DFT results

formula & symmetry & system & theory & remark & result & measured \\
\hline
Fe2CoNb3 & No. 123 & - & r²SCAN & - & volume 14.6 Å³/atom & - \\
CoCdO2 & No. 129 & - & SevenNet-l3i5 (machine-learned potential) & not the ground state & shear modulus (Hill average) 38.57 GPa; Young's modulus (Hill average) 106.4 GPa; elastic constant C11 197.7 GPa; elastic constant C12 126.2 GPa; elastic constant C13 116.3 GPa; elastic constant C33 209.0 GPa & - \\
C9H8ClNO3 & No. 2 & at 1.5 GPa & TASK & - & hole mass (harmonic mean over directions) 3.763 m_e & - \\
ZrPt3Ge2Si2 & Pm & - & HSE06 & - & energy of formation -0.56 eV/atom & - \\
IrSb2 & Fm-3m & - & PET-MAD-S 1.6 (machine-learned potential) & - & lowest optical phonon at the zone centre (negative if imaginary) 143.2 cm⁻¹ & - \\
Cd7Se3Te4 & R3m & - & r²SCAN & - & lattice constant a 4.512 Å; lattice constant c 77.29 Å; density 5.608 g/cm³; mean distance to the nearest neighbour 2.730 Å; shortest distance from Te to its first shell of neighbours 2.804 Å; longest distance from Te to its first shell of neighbours 2.838 Å & - \\
RhSbS & No. 31 & +0.75% uniaxial strain along [100] & GGA-PBEsol & - & volume 18.8 Å³/atom & - \\
ZrMgTe2 & No. 194 & - & SOGGA11 & - & shear modulus (Hill average) 33.57 GPa; Young's modulus (Hill average) 86.56 GPa; elastic constant C11 100.1 GPa; elastic constant C12 43.16 GPa; elastic constant C13 55.02 GPa & - \\
HfTi4SiN2 & No. 187 & - & LDA & - & density of states within about 0.2 eV of the Fermi level 0.637 states/eV per atom & - \\
Ga2In2Au7 & No. 12 & -1.5% biaxial strain in the (001) plane, other dimensions held & GGA-PBEsol & - & mean distance to the nearest neighbour 2.594 Å; shortest distance from Ga to its first shell of neighbours 2.529 Å; longest distance from Ga to its first shell of neighbours 2.700 Å & - \\
potassium ytterbium diselenide & No. 194 & - & r²SCAN & 4f levels left out & shear modulus (Hill average) 26.87 GPa; Young's modulus (Hill average) 66.47 GPa; elastic constant C11 84.19 GPa; elastic constant C12 26.29 GPa; elastic constant C13 21.55 GPa & - \\
C11H20N2O3 & No. 1 & - & rVV10 & - & volume 8.2 Å³/atom & volume 8.64 Å³/atom (298 K, diffraction) \\
InMgAg2Sr12 & No. 65 & - & MACE-MPA-0 (machine-learned potential) & - & volume 44.0 Å³/atom & - \\
Mn2PbSeTe2 & No. 156 & - & GGA-PBEsol & not the ground state & energy of formation -0.01 eV/atom & - \\
Al3GaMg2O8 & No. 160 & -2.4% biaxial strain in the (10-10) plane & GGA-PBEsol & - & calculated band gap 3.73 eV & - \\
Bi2VZr3Ta3 & No. 189 & - & HSE12 & - & calculated band gap 0.00 eV & - \\